Simulation summary

1. AlB2-type MgB2 (P6/mmm): GGA-PBEsol density 2.682 g cm⁻³, average nearest-neighbour interatomic distance 2.008 Å, lattice constant a 3.063 Å, c lattice constant 3.500 Å, avg. NN distance at the Mg site (12 neighbors) 2.488 Å [experiment: density = 2.63 g/cm³ (X-ray density), a = 3.084, c = 3.525 Å (polycrystal, X-ray diffraction)]
2. NaMgNdHg (No. 216), +1% strain applied along the [001] axis: GGA-PBE (remark: not the ground state) computed bandgap energy 0.00 eV
3. zinc-blende ZnSe, -2.25% biaxial strain parallel to (110): GW (G0W0 from PBE) computed min. direct gap 2.362 eV [experiment: unstrained ZnSe (F-43m): band gap = 2.82 eV]
4. MgAl (No. 166), at the lattice parameters of InAl: GGA-PBE average nearest-neighbour interatomic distance 3.104 Å, avg. NN distance at the Mg site (12 neighbors) 3.149 Å
5. Ta3NbCN3 (No. 8), at 3 GPa: SCAN DOS near EF (about ±0.2 eV) 0.277 states/eV per atom
6. Y3Ni13B2 (No. 191), +0.5% biaxial strain parallel to (0001): GGA-PBEsol net magnetization 0.05 μB per atom [experiment: unstrained Y3Ni13B2 (phase not stated): saturation moment per atom = 0.0139 μB (5 K, in 5 T, weak ferromagnetism)]
7. LiCu2P2 (No. 139): GGA-PBE V/N 14.5 A^3/atom [experiment: volume = 14.43 Å³/atom (diffraction)]
8. zircon-type thulium vanadate: GGA-PBE lattice constant a 7.156 Å, c lattice constant 6.288 Å, density 5.856 g cm⁻³, average nearest-neighbour interatomic distance 1.819 Å, shortest O–neighbor distance in the first coordination shell 1.723 Å, maximum first-shell bond length around oxygen 1.723 Å [experiment: a = 7, c = 6.2 Å (diffraction)]
9. TaNbSb2O10 (No. 6): GGA-PBEsol hole effective mass (harmonic mean over directions) 1.906 mₑ
10. iron(II) oxide (No. 225): r²SCAN V/N 9.8 A^3/atom [experiment: volume = 10.12 Å³/atom (298 K, diffraction)]
11. ordered Mg0.5Zn0.5O (No. 123), -3% strain applied along the [100] axis: PBE+D3 V/N 9.7 A^3/atom
12. Si3C5 (No. 215), -2.25% biaxial strain parallel to (001): GFN1-xTB (tight binding) wavenumber of the lowest-lying optical phonon at the Brillouin zone centre (negative if imaginary) 349.8 cm⁻¹